HSE predicts that antifluorite Na2S in Fm-3m has a calculated lowest direct bandgap of 3.57 eV. r²SCAN gives hexagonal BaHgBi in P6₃/mmc, No. 194 a magnetization M of 0.00 μ_B/atom. HSEsol predicts that MgZnTe2 in P-4m2 has a formation energy of -0.79 eV atom⁻¹. r²SCAN predicts that rhombohedral Gd₄CON₂ in R-3m, No. 166 has a formation energy of -1.76 eV atom⁻¹. r²SCAN gives monoclinic Eu₃Lu₄O₉ in C2/m, No. 12 a B_0 of 134 GPa. HSE gives Li4VO2F3 in P63/mmc a calculated energy gap of 1.55 eV. r²SCAN gives rhombohedral Y₂RuGa₃ in R-3m, No. 166 a magnetization M of 0.00 μ_B/atom. r²SCAN predicts that Sr12(O2)13 in P-1 has a cell volume per atom of 14.7 Å³ per atom. r²SCAN gives trigonal CsRbCrO₄ in P3m1, No. 156 a mass loss as O₂ in the first decomposition step of 2.0 %. GGA-PBE gives tetragonal Y₂Ni₃Al₄Si₆ in I4/mmm, No. 139 a crystal density of 4.34 g/cm³, a decomposition energy ΔE_d (compound minus competing phases) of 66 meV atom⁻¹, a cohesion energy of 4.76 eV atom⁻¹ and an electronic density of states at the Fermi level N(E_F) of 0.25 per eV per atom. r²SCAN predicts that rhombohedral Y₂Pt₃Al in R-3m, No. 166 has a formation energy of -1.25 eV atom⁻¹. optB86b-vdW gives rhombohedral Tl₃SbSe₃ in R3m, No. 160 a cell volume per atom of 31.3 Å³ per atom. r²SCAN+rVV10 gives La2CuGa3 in P6/mmm a crystal density of 6.64 g/cm³, a decomposition energy ΔE_d (compound minus competing phases) of 27 meV atom⁻¹, a cohesion energy of 4.25 eV atom⁻¹ and an electronic density of states at the Fermi level N(E_F) of 0.61 per eV per atom. r²SCAN predicts that rhombohedral NaLu₂AuTe₄ in R3m, No. 160 has a cell volume per atom of 30.4 Å³ per atom. r²SCAN gives InNbS2 in P-6m2 a magnetization M of 0.00 μ_B/atom. r²SCAN+rVV10 gives tetragonal LiGaS₂ in I-42d, No. 122 a magnetization M of 0.00 μ_B/atom. r²SCAN gives tetragonal MgZr₂In₅ in I4/mmm, No. 139 a shear modulus of elasticity of 39 GPa and an elastic modulus of 102 GPa. r²SCAN+rVV10 gives trigonal Mg(OH)₂ in P31m, No. 157 a cell volume per atom of 7.6 Å³ per atom. When Mg(OH)2 (P-3m1) is measured, the volume is 8.15 Å³/atom (diffraction). r²SCAN+rVV10 gives orthorhombic PbThF₆ in Pmma, No. 51 a cell volume per atom of 14.3 Å³ per atom. r²SCAN predicts that rhombohedral UHfN₂ in R-3m, No. 166 has a formation energy of -1.79 eV atom⁻¹. r²SCAN gives orthorhombic NaInSnS₄ in Pmma, No. 51 a magnetization M of 0.00 μ_B/atom. the free ion's multiplets gives hexagonal NpB₂ in P6/mmm, No. 191 a free-ion μ_eff of the f ion at 300 K of 3.8 μ_B. r²SCAN predicts that tetragonal MgNi₂O₄ in I4₁/amd, No. 141 has a largest site-resolved magnetic moment of 0.85 μ_B, a volume magnetization μ_0M of 0.34 T, an abs((N_↑ − N_↓)/(N_↑ + N_↓)) at E_F of 100 % and an energy of the lowest non-ferromagnetic order relative to the ferromagnetic state of 4.9 meV per magnetic atom. r²SCAN predicts that Mn3TeS2 in Cmcm has a magnetization M of 0.00 μ_B/atom.